Formula  Space group  Case  Theory  Remark  Result  lab value
MgZnS2  P3m1  2 + 2 superlattice  CHGNet 0.3.0 (machine-learned potential)  -  bulk modulus K 58 GPa  -
MnCoFe6Pd2Ni2  Pm, monoclinic  periodic 2/2 multilayer  HSE12  -  net spin moment 2.22 Bohr magnetons per atom  -
PbSnSe2  -  sheet, two layers, turned 180°, Pb over Sn  r2SCAN+rVV10  -  cell length a 4.057 angstrom; mean NN distance 2.799 angstrom; height difference Δz between the highest and lowest atoms 13.63 angstrom; center-to-center interlayer distance 8.186 angstrom  -
TaNbWAl  P4mm, tetragonal  periodic 1/1 multilayer  MS2  doubtful: it includes the strain energy of another functional's geometry  E_f -0.11 eV/atom  -
Ge4SSe3  Pm, monoclinic  -  r2SCAN+rVV10  -  cell length a 4.518 angstrom; b-axis length 3.754 angstrom; cell parameter along the c axis 10.87 angstrom; ρ_calc 5.039 g/cm3; mean NN distance 2.504 angstrom; β angle of the conventional unit cell 90.33 degrees  -
Ni2BC  C2/m, monoclinic  periodic 2/2 multilayer  r2SCAN meta-GGA  -  near-Fermi-level density of states (DOS, window half-width ≈ 0.4 eV) 0.439 states/eV per atom; G_H 76.52 GPa; Hill Young's modulus E_H 206.8 GPa; Poisson's ratio (Hill) 0.352; polycrystalline longitudinal sound velocity 6.822 km s⁻¹; transverse sound velocity v_t of the polycrystalline aggregate 3.263 km s⁻¹  -
NbIrSi  F-43m, cubic  -  r2SCAN meta-GGA  -  calculated electronic band gap 0.72 eV  -
NiAs-type AlAs  P63/mmc  -  r2SCAN meta-GGA  -  cell volume per atom 18.1 Å³/atom  AlAs (F-43m): volume 22.67 Å³/atom (diffraction)
Cr4Fe2AlGa  Pmmn, orthorhombic  periodic 2/2 multilayer  r2SCAN meta-GGA  -  calculated electronic band gap 0.00 eV  -
CuAgAlFeS4  P2  2 + 2 superlattice  N12-SX  not the ground state  maximum local spin moment 3.640 Bohr magnetons  -
Rb2MnBr2Cl2  Cmm2, orthorhombic  periodic 2/2 multilayer  r2SCAN meta-GGA  not the ground state  cell volume per atom 32.2 Å³/atom  -
BaAgSb  P6_3/mmc, hexagonal  -  PBEsol+D3(BJ)  doubtful: it includes the strain energy of another functional's geometry  E_f -0.77 eV/atom  -
FeNi2W  P4/mmm, tetragonal  -  PET-OMat-S (machine-learned potential)  -  cell volume per atom 11.8 Å³/atom  -
MnAl2Ga  P63/mmc  -  DFT (PBEsol)  -  near-Fermi-level density of states (DOS, window half-width ≈ 0.4 eV) 0.770 states/eV per atom; spin polarization ratio near the Fermi energy -52.88 %; maximum local spin moment 1.119 Bohr magnetons  -
PbSe2  Pnnm  -  r2SCAN meta-GGA  -  absorption edge at α = 10 μm⁻¹ 0.971 eV; R(589 nm) 30.99 %; index of refraction at 589 nm 3.272; k (589 nm) 0.844; index of refraction at 193 nm 1.375; k (193 nm) 2.183  -
Ru6Al5Ge  Cmmm, orthorhombic  -  MACE-MPA-0 (machine-learned potential)  -  E_f -0.63 eV/atom  -
PtCoO2  R-3m, rhombohedral  -  HSE06 hybrid DFT  -  near-Fermi-level density of states (DOS, window half-width ≈ 0.4 eV) 0.062 states/eV per atom  -
VMoGe4  Cmmm, orthorhombic  periodic 1/1 multilayer  DFT (PBEsol)  -  elastic Debye temperature θ_D 528.8 K  -
B4 MgS  -  -  DFT (PBEsol)  -  hole effective mass (harmonic mean over directions) 0.679 m0  -
NbFeNi2  P4/mmm, tetragonal  -  DFT (PBEsol)  -  cell volume per atom 11.8 Å³/atom  -
Co4Fe2AlGa  Pmmn, orthorhombic  periodic 2/2 multilayer  r2SCAN meta-GGA  -  Poisson's ratio (Hill) 0.261; polycrystalline longitudinal sound velocity 6.586 km s⁻¹; transverse sound velocity v_t of the polycrystalline aggregate 3.746 km s⁻¹; elastic Debye temperature θ_D 551.4 K  -
BaNiPdGa  P2/m, monoclinic  periodic 1/1 multilayer  DFT (PBEsol)  -  near-Fermi-level density of states (DOS, window half-width ≈ 0.4 eV) 0.556 states/eV per atom  -
Cr2B3  Cmcm, orthorhombic  -  DFT (PBEsol)  -  cell volume per atom 7.7 Å³/atom  volume 8.10 Å³/atom (diffraction)
CaSi2  I41/amd  -  optB86b-vdW  -  near-Fermi-level density of states (DOS, window half-width ≈ 0.4 eV) 0.275 states/eV per atom  -